ordered CdSe₀.₇₅Te₀.₂₅ (P3m1) by LDA -> cell volume per atom 28.8 Å3/atom
Cd₅HgS₆ (P3̄m1) by PBEsol -> cell volume per atom 19.9 Å3/atom
PdVGeSi (Pm) by PBEsol -> cell volume per atom 14.5 Å3/atom
Tb2Gd3Pt3 (P63/mcm) by PBE+U -> cell volume per atom 24.9 Å3/atom
Ga₃PAs₂ (P3m1) by PBE -> cell volume per atom 22.9 Å3/atom
Mn₂RuCoGe₂ (P6̄m2) by PET-OMat-S (machine-learned potential) -> cell volume per atom 13.2 Å3/atom
B4 MgS by PET-OMAD-S (machine-learned potential) -> cell volume per atom 22.5 Å3/atom [expt.: MgS (Fm-3m): volume = 17.61 Å³/atom (diffraction)]
NbW₂C₃ (P3m1), P3m1 atomic arrangement with 17% mixed pairs by PW91 -> cell volume per atom 13.1 Å3/atom
Nb₂CN (Pm), -3% equibiaxial strain in (100) by PBEsol -> cell volume per atom 10.4 Å3/atom
ordered Ba₀.₅Sr₀.₅Cu₂O₂ (I4̄m2) by MACE-MPA-0+D3(BJ) (machine-learned potential) -> cell volume per atom 15.5 Å3/atom
AlBN₂ (C2/m) by rev-vdW-DF2 -> cell volume per atom 10.9 Å3/atom
PbSiC₂ (Pmm2), at a pressure of 1 GPa by rev-vdW-DF2 -> cell volume per atom 15.5 Å3/atom
CoPtNi₄Cu₂ (P3m1) by PBEsol -> cell volume per atom 11.5 Å3/atom
CdCl₂ (R3̄m), +0.75% equibiaxial strain in (0001) by rev-vdW-DF2 -> cell volume per atom 25.1 Å3/atom [expt.: unstrained CdCl2 (R-3m): volume = 24.94 Å³/atom (diffraction)]
In₆AlP₇ (I4̄m2), +4.5% equibiaxial strain in (001) by GFN1-xTB (tight binding) -> cell volume per atom 26.5 Å3/atom
Cr₂MoN₃ (P3̄m1) by PBEsol -> cell volume per atom 9.0 Å3/atom